Crystal  Symmetry  Case  experimental value  Method  Result
rhombohedral cadmium cyanamide  R$\bar{3}$m, no. 166  -  -  r²SCANh  calculated direct gap E$_g$^dir 3.52 eV; mass per unit volume 4.81 g/cm^3; decomposition energy (negative if stable) -11 meV per atom
monoclinic Ca$_5$(O$_2$)$_4$Cl$_2$  C2, no. 5  -  -  DFT (r2SCAN)  mass per unit volume 2.83 g/cm^3; decomposition energy (negative if stable) 30 meV per atom; atomisation energy per atom 4.63 eV/atom
hexagonal LiSc$_2$Re$_3$  P6$_3$/mmc, no. 194  -  -  DFT (r2SCAN)  net magnetization 0.00 μ_B/atom
orthorhombic nickel tellurite  Pnma, no. 62  -  -  r²SCAN+U  largest altermagnetic splitting between spin-up and spin-down bands 0.12 eV; stabilization energy of the best altermagnetic state over the best non-altermagnetic state 3.0 meV per magnetic atom
triclinic BaGe$_3$P$_2$S$_4$  P1, no. 1  -  -  r²SCAN+rVV10  mass per unit volume 3.88 g/cm^3; decomposition energy (negative if stable) 126 meV per atom; atomisation energy per atom 4.02 eV/atom
monoclinic Cs$_3$Fe$_2$I$_2$Cl$_7$  C2/m, no. 12  -  -  r²SCAN+U+rVV10  maximum atomic magnetic moment μ$_{max}$ 3.91 Bohr magnetons; saturation magnetisation μ_0M_s 0.00 T; energy by which FM order is favored over the best competing order -117 meV per magnetic atom
triclinic FeCrVO$_7$  P1, no. 1  element: Li  -  r²SCAN+U  mean binding energy of lithium atoms occupying interstitial voids 3.75 eV/atom; average Li insertion potential vs. Li metal 3.75 V; volume expansion upon Li insertion -3.9 %; moles of Li atoms taken up per mole of host formula units 1; energy of the Li-filled structure relative to competing phases 47 meV per atom
trigonal YHfSbO$_6$  P312, no. 149  -  -  DFT (r2SCAN)  modulus of elasticity in shear 75 GPa; Young's modulus 193 GPa
BiTeBr  P3m1  -  formation enthalpy = -127.2 kJ/mol (298 K, from decomposition vapour pressure data)  HSE06+D3  formation enthalpy -0.50 eV/atom
Tl2SnF6  P-3m1  gap: HSE06  -  the Bethe-Salpeter equation (on r²SCAN's bands)  BSE-calculated electron–hole binding energy of the lowest-lying spin-singlet exciton 0.849 eV; energy separation from S$_1$ to the first bright excitonic state 0.000 meV; first bright exciton's total oscillator strength 7.76 per nm³; oscillator strength of the first bright exciton along its strongest polarization direction 11.6 per nm³
tetragonal Cs$_4$BiMgCl$_3$  P4/nmm, no. 129  -  -  hybrid DFT (HSE06)  calculated direct gap E$_g$^dir 1.15 eV
hexagonal ScNi$_2$CuZn$_2$  P6/mmm, no. 191  -  -  DFT (r2SCAN)  volume per atom 13.9 A^3/atom
rhombohedral Ba$_2$SrTeO$_6$  R$\bar{3}$, no. 148  -  -  DFT (r2SCAN)  mass per unit volume 6.12 g/cm^3; atomisation energy per atom 5.08 eV/atom
spinel nickel chromite  Fd$\bar{3}$m, no. 227  -  formation enthalpy = -1375.7 kJ/mol (cubic, 298 K)  DFT (r2SCAN)  formation enthalpy -2.04 eV/atom
hexagonal Li$_2$Re$_2$CN$_2$  P6$_3$/mmc, no. 194  -  -  DFT (r2SCAN)  calculated electronic band gap 0.00 eV
cubic ZrCu$_2$Cd  Fm$\bar{3}$m, no. 225  -  -  DFT (r2SCAN)  formation enthalpy -0.17 eV/atom